Computed values

Crystal  Space group  Case  Functional  Remark  Result  lab value
Na2O2  P-62m  -  r2SCAN  -  D_calc 2.67 g/cm^3; cohesive energy per atom 3.16 eV/atom  density 2.55 g/cm³ (293 K)
CuIrS3  #51  -  r2SCAN  -  magnetic moment 0.00 μ_B/atom  -
CsRbPt  #62  -  r2SCAN  -  computed minimum direct band gap 1.93 eV  -
Mg2TcO4  #44  -  PBE  -  E_f -2.15 eV/atom  -
KFeSi2O6  Fdd2  -  r2SCAN+U  -  largest atom-resolved magnetic moment 3.83 μB; magnetisation μ0M 0.00 T; magnetic energy difference ΔE = E_other − EFM (lowest-energy other order) -5 meV per magnetic atom  -
Rb3Ag3Sb2  #166  -  HSE06  -  magnetic moment 0.00 μ_B/atom  -
GaAl3N4  #31  -  Slack's formula on r2SCAN's elastic constants  -  κL (Slack, 300 K) 26.5 W m⁻¹ K⁻¹  -
GdAl3C3  P63/mmc  -  r2SCAN  -  G 141.3 GPa; Young's modulus 329 GPa  -
Tl2FePd3S6  #164  -  r2SCAN  -  largest atom-resolved magnetic moment 2.10 μB; magnetisation μ0M 0.00 T  -
CuO  #139  -  r2SCAN linear response, mean field  -  mean-field Néel temperature T_N from linear-response theory 461 K  -
RbBiS2  #166  -  HSEsol  -  E_f -0.83 eV/atom  -
BaPdP2  Cmcm  -  PBEsol  -  E_f -0.61 eV/atom  -
Ca2Ni5Zn5  #65  -  r2SCAN  -  G 52 GPa; Young's modulus 135 GPa  -
herbertsmithite (Cu3Zn(OH)6Cl2)  -  -  PBEsol  -  frontier d bandwidth Wd 1.21 eV; largest hopping integral in the frontier d bands 0.162 eV; effective lattice dimensionality set by the strong intersite hopping amplitudes 2; spread of the on-site energies of the frontier d orbitals 0.00 eV  -
Fr2KLaCl6  R-3  -  r2SCAN0  -  V/N 37.6 Å³ per atom  -
MgCoSi  P4122  no spin  r2SCAN  -  E_f -0.22 eV/atom  -
CsPd2AuSe4  C2/m  -  HSEsol  -  magnetic moment 0.00 μ_B/atom  -
Li2CO3  Cm  -  r2SCAN0  -  computed minimum direct band gap 8.54 eV; D_calc 2.23 g/cm^3; energy relative to competing phases 25 meV per atom  Li2CO3 (C2/c): optical gap 7.5 eV (roughly, between 7.1 and 7.6 eV by the onset's assumed shape, at 295 K, by reflection electron energy loss spectroscopy); Li2CO3 (zabuyelite, C2/c): density 2.1 g/cm³ (single crystal, calculated from unit cell, X-ray density)
Tl2CoPdF6  #123  -  r2SCAN+U  -  magnetic moment 0.00 μ_B/atom  -
CdTiGeO5  #15  -  r2SCAN  -  computed minimum direct band gap 2.98 eV  -
TlScS2  #194  -  HSE06  -  computed energy band gap 1.11 eV  band gap 1.51 eV (optical)
CoNbSe2  #14  -  r2SCAN+rVV10  -  largest atom-resolved magnetic moment 1.28 μB; magnetisation μ0M 0.00 T; Fermi-level spin polarization magnitude 0.0 %; magnetic energy difference ΔE = E_other − EFM (lowest-energy other order) -25 meV per magnetic atom  -
Tl2PbSb2O5  #44  -  vdW-DF-cx  -  magnetic moment 0.00 μ_B/atom  -
LiClO4  #2  -  r2SCAN+rVV10  -  magnetic moment 0.00 μ_B/atom  -
Cs2AgCuF5  I4mm  -  r2SCAN  -  V/N 18.9 Å³ per atom  -
RbGeBr3  #198  -  r2SCAN+rVV10  -  magnetic moment 0.00 μ_B/atom  -
LiAl(BH4)4  #81  -  r2SCAN+rVV10, harmonic  -  lowest zone-center optical phonon frequency from r2SCAN (imaginary modes shown as negative) 132 cm⁻¹; r2SCAN maximum zone-center phonon frequency without the nonanalytic correction 2580 cm⁻¹; lowest r2SCAN vibrational frequency among modes that double the unit cell (negative for an imaginary mode) 76 cm⁻¹; phonon ω_min (r2SCAN, negative if imaginary, else 0) 0 cm⁻¹; upper limit of the r2SCAN phonon spectrum 2583 cm⁻¹; first moment of the normalized r2SCAN phonon density of states 1109 cm⁻¹  -
Cs4Au2O  Pmma  -  HSE06  -  computed minimum direct band gap 1.66 eV  -
RbKS  #62  -  r2SCAN  -  V/N 32.5 Å³ per atom  -
CuMn2Sb2O6(OH)4  #14  -  PBE0  -  computed energy band gap 3.10 eV  -
LaPd3Pt2  Imm2  -  r2SCAN  -  V/N 18.1 Å³ per atom  -
NdPtGe  #62  -  PBE  4f moments left out  magnetic moment 0.00 μ_B/atom  -